EuCo2Ga3 (Cmcm): theory against experiment

Volume. Calculations give 16.69 Å³/atom with DFT-r2SCAN, 17.09 Å³/atom with PBE+U and 16.72 Å³/atom with DFT-PBE. In the lab it is 16.84 Å³/atom (diffraction).